When Ca3Ge4B12 (P2/m) is calculated with DFT-PBE, the volume is 14 Å³ per atom.

When AgNbSe2 (P63mc) is calculated with DFT-r2SCAN, the volume is 21 Å³ per atom.

We ran DFT-r2SCAN on hexagonal Rb2OsO4 (P-62m, #189) and found that its volume is 18 Å³ per atom.

When orthorhombic CsCr2F6 (Imma, #74) is calculated with r2SCAN+U, the volume is 16 Å³ per atom.

We ran DFT-r2SCAN on monoclinic K2Bi2MnTe5 (Cm, #8) and found that its volume is 36 Å³ per atom.

When monoclinic LaThTeBr5 (Pm, #6) is calculated with rev-vdW-DF2, the volume is 31 Å³ per atom.

When Na4FeO2Cl3 (P2/m) is calculated with r2SCAN+U, the volume is 21 Å³ per atom.

We ran DFT-PBE on orthorhombic NdMo2SiC (Cmcm, #63) and found that its volume is 17 Å³ per atom.

We ran r2SCAN+U on orthorhombic CoF4 (Fdd2, #43) and found that its volume is 12 Å³ per atom.

We ran DFT-r2SCAN on Na3Mo4O13 (Fmm2) and found that its volume is 12 Å³ per atom.

We ran DFT-PBE on Cs2Tl (Fm-3m) and found that its volume is 74 Å³ per atom.

When monoclinic FeMoO4 (C2/m, #12) is calculated with DFT-r2SCAN, the volume is 11 Å³ per atom.

We ran DFT-r2SCAN on tetragonal YMn2Ge2 (I4/mmm, #139) and found that its volume is 18 Å³ per atom.

We ran r2SCAN+rVV10 on dolomite-type MgSn(BO3)2 and found that its volume is 10 Å³ per atom. Experimentally, MgSn(BO3)2 (R-3) has a volume of 9.55 Å³/atom (diffraction).

We ran DFT-r2SCAN on monoclinic CoBO3 (P21/c, #14) and found that its volume is 8 Å³ per atom.

We ran DFT-r2SCAN on rhodarsenide (Rh2As) and found that its volume is 14 Å³ per atom.

When triclinic (HCl)(AsCl4)(Cl2)Cl (P-1, #2) is calculated with r2SCAN+rVV10, the volume is 26 Å³ per atom.

We ran DFT-r2SCAN on rhombohedral Ba3Gd4O9 (R3, #146) and found that its volume is 18 Å³ per atom.

We ran DFT-r2SCAN on trigonal BaYb2As2 (P-3m1, #164) and found that its volume is 32 Å³ per atom.

When hexagonal Lu(OH)3 (P6322, #182) is calculated with r2SCAN+D4, the volume is 10 Å³ per atom.

When NaBeTiCl7 (P-1) (no spin) is calculated with r2SCAN+U, the volume is 29 Å³ per atom.

When tetragonal Pt8Cu5Al2 (I4/m, #87) is calculated with DFT-r2SCAN, the volume is 14 Å³ per atom.

When half-Heusler ScNiSb (F-43m) is calculated with DFT-PBE, the volume is 19 Å³ per atom.

We ran r2SCAN+U on orthorhombic Fe3GaO6 (Pna21, #33) and found that its volume is 11 Å³ per atom.

We ran DFT-r2SCAN on KLu(SO4)2 (P-3m1) and found that its volume is 16 Å³ per atom.

When monoclinic ordered CsSr0.5Ca0.5Bi (P21/m, #11) is calculated with DFT-r2SCAN, the volume is 44 Å³ per atom.

We ran DFT-r2SCAN on TiGeSi (Fdd2) and found that its volume is 15 Å³ per atom.

We ran DFT-r2SCAN on orthorhombic TlCuO2 (Cmcm, #63) and found that its volume is 17 Å³ per atom.

When trigonal KYMgCl6 (P312, #149) is calculated with r2SCANh, the volume is 30 Å³ per atom.

When tetragonal LiMn2NI2 (I4mm, #107) is calculated with DFT-r2SCAN, the volume is 23 Å³ per atom.

We ran r2SCAN+U on NiMn2F6 (P2/m) and found that its volume is 13 Å³ per atom.

We ran DFT-PBE on hexagonal RbNbS2 (P63/mmc, #194) and found that its volume is 21 Å³ per atom.